| formula | space group | case | theory | remark | result | expt. |
|---|---|---|---|---|---|---|
| C14 NbCr2 | - | (10-10) facet, film 12.6 angstroms in thickness | PBEsol | - | work function 4.3 eV | - |
| Be2HgZnSe4 | Cm, no. 8 | (010) facet, film 3.9 angstroms in thickness | r2SCAN | - | electron affinity 3.4 eV | - |
| Ba2Au4SiGeS4Se4 | P2 | - | r2SCAN | - | hole mass (harmonic mean over directions) 0.520 m_e; median energy of the optical transitions 5.413 eV; energy of mixing from BaAu2GeS2Se2 and BaAu2SiS2Se2 in the P21212 structure 0.488 meV/atom | - |
| BeCdZn2S4 | R3m, no. 160 | P_{S} defect (next to 1 Be and 3 Zn), site fraction 1/16 | PBEsol | doubtful: the moment doesn't fit the electron count, so bands are partly filled on this k-mesh | calculated widest gap near the Fermi level 1.455 eV; calculated gap between filled and empty levels 0.000 eV | - |
| NiMn2Te4 | I41/amd | Al substituting for Ni, 1 in 4 | PBEsol | - | lattice constant a 7.723 Å; lattice constant c 10.92 Å; mean distance from the doped site to its 4 nearest neighbours 2.595 Å; change in volume per atom 5.301 % | - |
| FeCo2S4 | I4_1/amd, no. 141 | neutral v_{S} defect, vs. pure elements, 28 atoms/cell | rMS-RPBEl | doubtful: it includes the strain energy of another functional's geometry | formation energy 0.5 eV | - |
| TiNbSi2As2 | P4mm, no. 99 | Mo_{Ti} defect, site fraction 1/4 | vdW-DF2 | doubtful: it includes the strain energy of another functional's geometry | substitution energy 1.0 eV | - |
| Mg2InCr3S8 | R-3m, no. 166 | Ni_{Cr} defect, site fraction 1/6 | PBE0-1/3 | not the ground state | calculated widest gap near the Fermi level 1.677 eV; calculated gap between filled and empty levels 1.677 eV; net spin moment of the cell 16 μB; largest spin moment on one atom 3.014 μB | - |
| MgCrGaS4 | Imma | neutral Cr vacancy, 28-atom cell, from the pure elements | r2SCAN+rVV10 | doubtful: the run may have ended in a false, metastable or unconverged electronic or spin state | formation energy 6.5 eV | - |
| SrPtAs | I4_1md, no. 109 | (110) facet, film 13.6 angstroms in thickness | r2SCAN+rVV10+SOC | - | calculated band gap 0.0 eV | bulk SrPtAs (P63/mmc): band gap = 0 eV (a metal, no gap) |
| HfWSi | Pnma, no. 62 | Co_{Si} defect, site fraction 1/8 | HSE06 | - | substitution energy 2.7 eV | - |
| Y2Fe3Al | P63/mmc | (10-10) surface, 8.9 Å film | r2SCAN | - | density of states within about 0.2 eV of the Fermi level 0.833 states/eV per atom; spin polarisation near the Fermi level -33.90 %; largest spin moment on one atom 2.824 μB | - |
| Sc4AsBi3 | Cmmm, no. 65 | neutral v_{Bi} defect (site 2 of 2), 32-atom host supercell | r2SCAN+SOC | - | density of states within about 0.4 eV of the Fermi level 0.317 states/eV per atom | - |
| NbRu2Fe | P4/mmm, no. 123 | (110) facet, film 11.0 angstroms in thickness | mBEEF | doubtful: it includes the strain energy of another functional's geometry | surface energy 2.3 J/m² | - |
| CaSc2MoO6 | R3, no. 146 | H_{O} defect (4-fold site), site fraction 1/24 | PBEsol | - | substitution energy 4.3 eV | - |
| TaPtSe2Te2 | P-3m1, no. 164 | neutral Se_{Pt} defect, vs. pure elements, 24 atoms/cell | optPBE-vdW | doubtful: it includes the strain energy of another functional's geometry | formation energy 1.6 eV | - |
| AuRhO2 | P6_3/mmc, no. 194 | neutral Au_{i} defect, vs. pure elements, 32 atoms/cell | r2SCAN+D3(BJ) | - | formation energy 6.2 eV | - |
| InAlPSb | R3m, no. 160 | (11-20) facet, film 6.3 angstroms in thickness | LDA | - | electron affinity 4.8 eV | - |
| ordered IrGa0.2Al0.8 | P4/mmm, no. 123 | neutral Ir_{Al} defect (site 2 of 2), 40-atom host supercell | EV93 | - | density of states within about 0.4 eV of the Fermi level 0.408 states/eV per atom | - |
| Mg2Ga | P-62c, no. 190 | Sn_{Mg} defect (13-fold site), 2.78% Sn-doped | PBEsol | - | density of states within about 0.4 eV of the Fermi level 0.356 states/eV per atom | - |
| SnCoGe | F-43m | - | HSE06 | - | calculated band gap 0.0 eV | - |
| Y2Ni3Cu | P6_3/mmc, no. 194 | (10-10) facet, film 8.8 angstroms in thickness | LDA | - | density of states within about 0.2 eV of the Fermi level 0.723 states/eV per atom | - |
| ordered Cd0.5Zn0.5Te | C2, no. 5 | In_{Cd} defect (site 2 of 3), site fraction 1/9 | HSE06 | - | calculated widest gap near the Fermi level 1.344 eV; calculated gap between filled and empty levels 0.000 eV | - |
| Mn2PtNi9 | Cmmm, no. 65 | - | r2SCAN | - | lattice constant a 5.065 Å; lattice constant b 15.19 Å; lattice constant c 3.578 Å | - |